Task: estimate the LDA result for NbTiNO3 (P21).
Answer: calculated smallest valence-to-conduction band gap at the same k-point 2.168 eV

Q: What does MACE-MPA-0 (machine-learned potential) give for LiHgAs3O6 (R3)?
A: The arithmetic mean of the Voigt and Reuss shear moduli is 8.36 GPa, the Hill Young's modulus EH is 22.41 GPa, the elastic stiffness constant C11 is 40.24 GPa, the elastic stiffness constant C12 is 24.98 GPa, the elastic stiffness constant C13 is 6.68 GPa and the elastic stiffness constant C33 is 52.22 GPa.

Q: What does WC give for ZrTi3O8 (Immm) (+2% biaxial strain in the (001) plane)?
A: The calculated smallest valence-to-conduction band gap at the same k-point is 2.008 eV.

Q: What does PBEsol give for HgInLi2 (Fm-3m) (at 2 GPa)?
A: The ν (Hill average) is 0.274, the longitudinal acoustic velocity (polycrystalline average) is 3.197 km s⁻¹, the polycrystalline transverse sound velocity is 1.784 km s⁻¹ and the Debye temperature derived from elastic moduli is 230.0 K.

Task: estimate the PBEsol result for a sheet of HfSSe.
Answer: calculated band gap 0.64 eV

Q: What does PBEsol give for In2ScYN4 (Cm) (+3% shear strain between [001] and [010])?
A: The E_strained − E_unstrained is 3.760 meV atom⁻¹ and the tangential stress is 3.180 GPa.

Q: What does LDA give for Nb2WMoTe8 (Pmm2) (remark: doubtful)?
A: The density of states within about 0.4 eV of the Fermi energy is 0.522 states/eV per atom.

Q: What does optB88-vdW give for rhodium?
A: The elastic stiffness constant C44 is 181.8 GPa.
Experimentally, Rh (Fm-3m) has a C44 of 184.1 GPa (single crystal, 300 K).

Q: What does rSCAN give for tristrontium tungstate (R-3) (on the lattice of Ca3WO6)?
A: The me* is 1.30 m_0.

Task: estimate the LDA result for cubic lead hafnate (Pm-3m) (started as Pm-3m).
Answer: ΔEf -2.79 eV per atom

Q: What does PBEsol give for Fe7Mn (Cmmm) (+0.5% biaxial strain in the (010) plane)?
A: The a is 2.792 angstrom, the cell length b is 3.914 angstrom, the unit-cell parameter c is 15.90 angstrom, the density is 8.524 g/cm³, the mean distance to the closest neighbouring atom is 2.404 angstrom and the distance from manganese to the closest atom in its first coordination shell is 2.404 angstrom.

Q: What does PET-OMat-S (machine-learned potential) give for Al8P5As2Sb (R3m)?
A: The arithmetic mean of the Voigt and Reuss shear moduli is 40.42 GPa, the Hill Young's modulus EH is 102.0 GPa, the elastic stiffness constant C11 is 129.6 GPa, the elastic stiffness constant C12 is 44.75 GPa, the elastic stiffness constant C13 is 36.97 GPa and the elastic stiffness constant C33 is 148.0 GPa.

Q: What does PET-OMat-S (machine-learned potential) give for diopside (CaMgSi2O6) (C2/c) (+0.75% uniaxial strain along [010])?
A: The cell volume per atom is 11.5 A^3/atom.
In the lab, unstrained CaMgSi2O6 (C2/c) shows a volume of 10.93 Å³/atom (10 K, diffraction).

Task: estimate the PET-OMAD-S+D3(BJ) (machine-learned potential) result for ordered Hf0.5Zr0.5O2 (Cmmm) (+3% uniaxial strain along [001]).
Answer: cell volume per atom 12.5 A^3/atom

Task: estimate the r2SCAN result for BiInAg (Imm2) (-1% uniaxial strain along [010]) (remark: doubtful).
Answer: E_strained − E_unstrained 0.214 meV atom⁻¹

Q: What does revPBE give for Pt3Al (Pm-3m)?
A: The density of states within about 0.2 eV of the Fermi energy is 0.710 states/eV per atom and the average vF is 3.698 10⁵ m/s.

Q: What does PBE give for Ru2Mo2CN3 (P3m1) (at 12 GPa)?
A: The cell volume per atom is 10.0 A^3/atom.

Task: estimate the optB88-vdW result for hexagonal zinc selenide (+2% biaxial strain in the (0001) plane).
Answer: cell volume per atom 24.8 A^3/atom
Experimentally, unstrained ZnSe (P63mc) has a volume of 22.39 Å³/atom (diffraction).

Q: What does PBE give for Al2In4P3Sb3 (Cm) (+1.2% uniaxial strain along [100])?
A: The cell volume per atom is 29.0 A^3/atom.

Q: What does MACE-MPA-0 (machine-learned potential) give for NiAs-type platinum monobismuthide?
A: The cell volume per atom is 23.6 A^3/atom.
In experiments on it, the volume is 22.13 Å³/atom (diffraction).

Q: What does r2SCAN give for MnFe3B4 (Pm)?
A: The density of states within about 0.2 eV of the Fermi energy is 0.528 states/eV per atom, the spin polarization P close to the Fermi level is -19.20 % and the maximum site-projected spin moment is 2.427 μ_B.

Task: estimate the LDA result for spinel germanium nitride.
Answer: structural energy difference relative to the P31c form 13.31 meV atom⁻¹

Task: estimate the PBE result for Sn2Si4C5Ge (Pm) (+1% uniaxial strain along [100]).
Answer: largest C–ligand distance in the first coordination shell 2.236 angstrom and mean strain normal to the load axis -0.171 %

Q: What does GW (G0W0 from PBE) give for fluorite-type barium fluoride?
A: The calculated band gap is 9.63 eV.
As measured, it has a band gap of 10.5 eV.

Q: What does PBEsol give for CGeSi4 (Imm2) (remark: doubtful)?
A: The density of states within about 0.2 eV of the Fermi energy is 0.079 states/eV per atom.

Q: What does LDA give for rock-salt BaO (Fm-3m)?
A: The hole effective mass (harmonic mean over directions) is 1.048 m_0.

Q: What does PBE give for WP2 (Cmc21) (+1% biaxial strain in the (100) plane, other dimensions held)?
A: The calculated band gap is 0.00 eV.
In experiments on unstrained WP2 (Cmc21), the band gap is 0 eV (a metal, no gap).

Task: estimate the Tersoff (force field) result for ordered Ge0.25Si0.75 (P-6m2) (-0.75% biaxial strain in the (11-20) plane).
Answer: lowest q = 0 optical phonon frequency ν_opt (minus sign if imaginary) 85.31 cm^-1

Q: What does PBE give for HfSi2O6 (C222) (-0.8% biaxial strain in the (100) plane) (remark: doubtful)?
A: The hole effective mass (harmonic mean over directions) is 2.316 m_0.

Task: estimate the PBEsol result for Co6TiTa (P-6m2) (on the lattice of TaVCo6).
Answer: density of states within about 0.2 eV of the Fermi energy 1.145 states/eV per atom

Task: estimate the MACE-MPA-0+D3(BJ) (machine-learned potential) result for rhombohedral KNbO3 (R3m).
Answer: cell volume per atom 13.4 A^3/atom
In the lab, KNbO3 (P4mm) shows a volume of 12.98 Å³/atom (diffraction).

Q: What does r2SCAN give for PtGe2Te3 (Immm)?
A: The density of states within about 0.2 eV of the Fermi energy is 0.386 states/eV per atom.